Within DFT (PBE), Ga5AlAs6 (#146) is found to have a conduction-band effective mass of 0.03 mₑ.
Within DFT (PBEsol), IrNiGeSi (P4mm) is found to have a density ρ of 11.04 g/cm3, an average nearest-neighbor distance of 2.421 Å, an a-axis length of 3.258 Å, a c of 4.984 Å and an average Ir-site bond length (6 nearest neighbors) of 2.476 Å.
Within HSE06@PBE, WMoS3Se (Cm) (-3% biaxial strain in the (100) plane) is found to have a calculated band gap of 1.35 eV.
Gd2Au2GaP (#187) (pressurized to 2 GPa) was studied in DFT (PBEsol), where its D(EF) equals 0.602 states/eV per atom, its spin polarisation of the electronic states near the Fermi level equals 19.05 % and its maximum atom-resolved spin moment equals 6.967 Bohr magnetons.
Within DFT (PBEsol), Ti3NiSi4 (Pm) (+2.25% biaxial strain in the (001) plane) is found to have a distance from nickel to the furthest atom in its first coordination sphere of 2.846 Å and an ε⊥ (normal to the (001) plane) of -3.719 %.
alpha-cristobalite-like CO2 (#92) was studied in DFT (PBE), where its volume per atom equals 7.8 Å³/atom. Measurements on CO2 (Pa-3) find a volume of 14.82 Å³/atom (150 K, diffraction).
HfNb5CN5 (#99) was studied in DFT (PBEsol), where its calculated band gap equals 0.00 eV.
Within PET-OMat-S (machine-learned potential), Li3NbS4 (#215) (remark: without LO-TO splitting) is found to have a highest optical phonon frequency at Γ of 470 cm-1.